Simulation summary

SnTiMg4O8 (space group P-1) by rigid-ion Morse (force field) => mean atomic volume 12.3 A^3/atom
trigonal Te (space group P3221) by HSE06 (remark: doubtful: it relaxed to a cell whose proportions differ from the given one's by over 8%) => mean atomic volume 36.5 A^3/atom; vs measured: volume = 33.99 Å³/atom (diffraction)
LiNbO3 (space group R3m) by r2SCAN => mean atomic volume 12.4 A^3/atom; vs measured: LiNbO3 (R3c): volume = 10.55 Å³/atom (diffraction)
C34H42N6NiS4 (space group P-1), at 1.5 GPa by rev-vdW-DF2 (remark: doubtful: the cell isn't fully relaxed) => mean atomic volume 8.9 A^3/atom; vs measured: C34H42N6NiS4 (P-1) at ambient pressure: volume = 10.96 Å³/atom (296 K, diffraction)